According to SCAN, B11 AgTi in P4/nmm (+0.8% [110] uniaxial strain) has a volume per atom of 17.0 Å^3/atom. Experimentally, unstrained AgTi (P4/mmm) has a volume of 17.17 Å³/atom (diffraction).
According to MS-B86bl, NiAs-type CuSn in P6<sub>3</sub>/mmc (biaxial ε<sub>∥</sub> = -1%, (0001) plane) has an electronic density of states near the Fermi level (within about 0.2 eV) of 0.321 states/eV per atom, a mean Fermi velocity ⟨v<sub>F</sub>⟩ of 11.68 10⁵ m/s, an E(ε) − E(0) of 3.278 meV per atom and an avg. in-plane stress (+ = tension) of -1.722 GPa.
At the DFT (r2SCAN) level, CuKCl<sub>2</sub> in I-42d (biaxial ε<sub>∥</sub> = -0.75%, (001) plane) shows an a-axis lattice constant of 7.063 Å, a c of 7.669 Å, a density of 3.014 g/cc, a mean nearest-neighbour (NN) spacing of 2.519 Å, a shortest Cl nearest-neighbour distance of 2.325 Å and a maximum first-shell Cl–neighbour separation r<sub>max</sub> of 2.325 Å.
According to SG4, HfGaZn in Imma has a volume per atom of 16.0 Å^3/atom.
According to HISS+SOC, Ga<sub>5</sub>AgSc<sub>3</sub> in P-62m has an electronic density of states near the Fermi level (within about 0.2 eV) of 0.343 states/eV per atom.
According to PBE0-1/3, Al<sub>3</sub>InP<sub>4</sub> in P-4m2 (under an applied pressure of 2 GPa) has a calculated energy band gap of 3.30 eV.
According to hybrid DFT (HSE06), SnZr<sub>3</sub> in Pm-3m has a volume per atom of 22.2 Å^3/atom. Experimentally, SnZr3 (Pm-3n) has a volume of 22.31 Å³/atom (diffraction).
At the SCAN+rVV10 level, NiSc<sub>2</sub>Mg in P4/mmm shows a ΔE<sub>f</sub> of -0.30 eV atom⁻¹.
At the DFT-PBEsol level, ZnTi in P4/mmm shows an electronic density of states near the Fermi level (within about 0.4 eV) of 1.007 states/eV per atom, a maximum local spin moment of 0.000 Bohr magnetons and a spin polarization ratio near the Fermi energy of -3.51 %.
At the DFT (r2SCAN) level, GaGeP in P3m1 shows a wavenumber of the lowest-lying optical phonon at the Brillouin zone centre (negative if imaginary) of 66.95 cm-1.
According to rev-vdW-DF2, Sb4GaNAs4 in I-4 has an electronic density of states near the Fermi level (within about 0.2 eV) of 0.211 states/eV per atom.
According to hybrid DFT (HSE06), Ga<sub>3</sub>AlO<sub>6</sub> in Pc has a volume per atom of 9.1 Å^3/atom.
At the MACE-MPA-0 (machine-learned potential) level, Zn<sub>3</sub>MgCd<sub>2</sub>O<sub>6</sub> in P1 shows a volume per atom of 13.7 Å^3/atom.
At the BLYP level, GaCo<sub>2</sub>Ge<sub>2</sub> in P-3m1 shows a ΔE<sub>f</sub> of -0.04 eV atom⁻¹.
At the r2SCAN+D3(BJ) level, Ga<sub>3</sub>InTe<sub>3</sub>S in P3m1 (under an applied pressure of 2 GPa) shows a calculated minimum vertical band gap of 0.959 eV.
According to HSEsol, AlCuAg in I4mm has a calculated energy band gap of 0.00 eV.
According to DFT-PBEsol, Sc2InSe in R3m has a ρ(300 K) of 48.9 micro-ohm cm.
At the AM05 level, ZnNiPtAg in I-4m2 (fixed MgPtNiZn cell) shows a magnetization M of 0.00 μ_B/atom.
At the MACE-MPA-0 (machine-learned potential) level, Ir<sub>2</sub>NiMn<sub>3</sub>Hf<sub>6</sub> in Immm shows a transverse acoustic velocity v<sub>T</sub> in polycrystalline form of 2.206 km s⁻¹ and a Debye temperature from elastic wave velocities of 289.0 K.
At the DFT-PBEsol level, Nb3W5 in Pmm2 (remark: without LO-TO splitting) shows a maximum zone-center phonon frequency (no LO-TO splitting) of 280 cm-1.
According to WC, γ-trigermanium tetranitride has a calculated minimum vertical band gap of 2.130 eV.
According to PET-OMat-S (machine-learned potential), Al<sub>5</sub>P<sub>2</sub>AsSb<sub>2</sub> in R3m (biaxial ε<sub>∥</sub> = -1%, (0001) plane) has a volume per atom of 24.5 Å^3/atom.
According to DFT-PBEsol, PbGeTeO<sub>6</sub> in P312 has a volume per atom of 13.7 Å^3/atom.
According to DFT (r2SCAN), ZrNb3Pd4Ga4 in Cm has an electronic density of states near the Fermi level (within about 0.4 eV) of 0.405 states/eV per atom, a highest Γ-point phonon frequency of the simulation cell of 263.9 cm-1 and an energy of mixing ΔE<sub>mix</sub> (reference states: NbPdGa and ZrPdGa, both in space group I4mm) of 1.906 meV per atom.
According to MN12-SX, Ba<sub>2</sub>GeSiN<sub>4</sub> in I-4 has a calculated energy band gap of 3.47 eV.
According to SevenNet-l3i5 (machine-learned potential), tetragonal perovskite potassium metaniobate (+2% [001] uniaxial strain) has a wavenumber of the lowest-lying optical phonon at the Brillouin zone centre (negative if imaginary) of -85.17 cm-1.
According to r2SCAN+D3(BJ)-ATM, CsFrAt<sub>2</sub> in P4/mmm has a highest Γ-point phonon frequency of the simulation cell of 56.98 cm-1 and an energy of mixing ΔE<sub>mix</sub> (reference states: FrAt and CsAt, both in space group Pm-3m) of 0.827 meV per atom.
At the DFT (LDA) level, ZrSSe in P3m1 (under an applied pressure of 3 GPa) shows a volume per atom of 20.8 Å^3/atom.
According to DFT-PBEsol, MgZn5S3Se3 in P3m1 has a Debye temperature from elastic wave velocities of 301.5 K.
At the DFT-PBEsol level, NaHS (sodium bisulfide) in I4/m (biaxial ε<sub>∥</sub> = -2.4%, (001) plane) shows a volume per atom of 15.8 Å^3/atom.
According to PET-OMat-S (machine-learned potential), In<sub>2</sub>K<sub>3</sub>I<sub>5</sub> in I4/mmm has a ΔE<sub>f</sub> of -1.19 eV atom⁻¹.
At the DFT (LDA) level, Ba<sub>2</sub>Sb<sub>2</sub>O<sub>5</sub> in P2<sub>1</sub>/c shows a ΔE<sub>f</sub> of -2.41 eV atom⁻¹.